formula	space group	system	functional	remark	volume [Å³ per atom]	lab value
HfPtGe	#62	-	HSE06 hybrid DFT	-	16.8	-
RuCoAg2Al6	#156	-2.4% equibiaxial strain in (10-10)	SevenNet-l3i5 (machine-learned potential)	-	15.7	-
ordered Cu2Zn0.5Hg0.5SnSe3Te	#8	ε_[010] = +1.5%, uniaxial	DFT (PBEsol)	-	24.9	-
Ni2CuIn4	#166	-	MACE-MPA-0 (machine-learned potential)	-	19.5	-
ordered In1.5Ga1.5NAs2	#156	-	SCAN	-	20.9	-
Sc6Bi2SbTe3	C2/m	-1.5% biaxial strain in the (001) plane	HSE06 hybrid DFT	-	25.4	-
bismuth oxytelluride	#139	+0.8% equibiaxial strain in (100)	SCAN+rVV10	-	20.3	-
Y2Pt4ZnGa3	#115	ε_[110] = -2.4%, uniaxial	SevenNet-0 (machine-learned potential)	-	18.5	-
CsPtF6	#166	-	DFT (PBEsol)	-	18.1	-
Ba2C2I	#15	-	r2SCAN meta-GGA	-	30.5	-
Na2AuCoO4	Pm	+1% biaxial strain in the (100) plane	DFT (PBEsol)	-	14.2	-
Rb2NbBr2I4	I4/mmm	-	DFT (PBEsol)	-	37.0	-
CaBiPO6	#149	-	HSE06 hybrid DFT	-	12.3	-
FeAl	Pm-3m	+1.6% biaxial strain in the (111) plane	DFT (PBEsol)	-	11.8	unstrained FeAl (Pm-3m): volume 12.32 Å³/atom (diffraction)
Zr2InN	#160	-	SG4	-	17.1	-
V6Ga2C	#139	+0.75% equibiaxial strain in (100)	PET-MAD-S 1.6 (machine-learned potential)	-	12.9	-
S	P3221	+0.5% uniaxial strain along [0001]	rev-vdW-DF2	doubtful: it relaxed to a cell whose proportions differ from the given one's by over 8%	23.8	unstrained S (Fddd): volume 25.76 Å³/atom (298 K, diffraction)
Mg2MnSe3	Imm2	at 1 GPa	DFT (PBEsol)	-	25.0	-
VPd3	Pm-3m	-	PET-OMat-S (machine-learned potential)	-	14.8	VPd3 (I4/mmm): volume 14.34 Å³/atom (diffraction)
hexagonal lithium antimonide	-	+2.4% equibiaxial strain in (0001)	optB88-vdW	-	20.9	unstrained Li3Sb (P63/mmc): volume 19.88 Å³/atom (diffraction)
Ag4Cd5Al	#123	-	MACE-MPA-0 (machine-learned potential)	-	19.6	-
ordered Rb2Se0.25S0.25Te0.5	#10	-	DFT (PBEsol)	-	44.8	-
Pb6SSe4Te	#156	-1.2% equibiaxial strain in (0001)	HSE06 hybrid DFT	-	29.3	-
W2TiMoTe8	#156	ε_[1-100] = -1.6%, uniaxial	rev-vdW-DF2	-	25.6	-
W3SiC	#63	-	PET-OMAD-S (machine-learned potential)	-	13.0	-
V2NiAl2B2	#65	-2% equibiaxial strain in (001)	MACE-MPA-0 (machine-learned potential)	-	10.6	-
Cs2RbInF6	#225	-	DFT (PBEsol)	-	21.0	-
ordered Cd0.625Hg0.375S	#156	P3m1 chemical order, 12% hetero-pairs	PET-OMat-S (machine-learned potential)	-	26.5	-
Rb4OsO4	#12	-	HSE06 hybrid DFT	-	22.0	-
Sr4CdS5	#87	-	PET-MAD-S 1.6 (machine-learned potential)	-	26.1	-
AlB2-type YB2	P6/mmm	-	AM05	-	11.8	volume 12.12 Å³/atom (diffraction)
RbErS2	R-3m	at 6 GPa	MACE-MPA-0+D3(BJ) (machine-learned potential)	-	23.6	RbErS2 (R-3m) at ambient pressure: volume 26.67 Å³/atom (293 K, diffraction)